Computed values

| crystal | space group | case | measured | method | result |
|---|---|---|---|---|---|
| KCoO2 | Pca21 | - | KCoO2 (P4/nmm): volume = 14.36 Å³/atom (diffraction) | r2SCAN+U | atomic volume 15.5 Å^3/atom |
| K2MnIO6 | I4/mmm | - | - | DFT (r2SCAN) | formation energy from the elements -1.27 eV/atom |
| Nd4Fe3O12 | R-3 | - | - | r2SCAN+U | formation energy from the elements -2.65 eV/atom |
| Lu3RhPt2Sn3 | P-62m | - | - | DFT (r2SCAN) | formation energy from the elements -1.10 eV/atom |
| K2Sc2GeSe5 | R3m | - | - | r2SCAN+rVV10 | theoretical density 4.19 g/cm^3; formation energy with respect to competing phases 27 meV atom⁻¹; cohesive energy 4.32 eV/atom |
| Rb2SnTeO6 | P-31c | - | - | r2SCAN+rVV10 | theoretical density 5.15 g/cm^3; formation energy with respect to competing phases -16 meV atom⁻¹; cohesive energy 4.18 eV/atom |
| NdTaO4 | Cmc21 | - | - | r2SCAN+rVV10 | shear modulus G 70 GPa; tensile modulus 181 GPa |
| iron(II,III) oxide | Imma | - | Fe3O4 (inverse spinel, Fd-3m): saturation moment per atom = 0.57 μB | r2SCAN+rVV10 | net spin moment 0.57 μ_B/atom |
| CaPtZn4Si2 | P4/mmm | - | - | DFT (r2SCAN) | theoretical density 6.52 g/cm^3; formation energy with respect to competing phases 97 meV atom⁻¹; cohesive energy 3.25 eV/atom; N(E_F) 0.26 per eV per atom |
| CaNi3 | R-3m | double counting: fixed, kelvin: 600 | - | PBEsol+DMFT at 600 K with a fixed double counting | spectral weight on magnetic ions normalised to the total at the poorer edge of the DMFT energy gap, assigned 0 if there is no gap or a broad band sets it 0.0 % |
| thortveitite-type calcium pyroarsenate | - | - | - | hybrid DFT (HSE06) | calculated band gap E_g 5.74 eV |
| CaPd3Ti4O12 | Im-3 | - | - | DFT (r2SCAN) | calculated lowest direct bandgap 0.78 eV |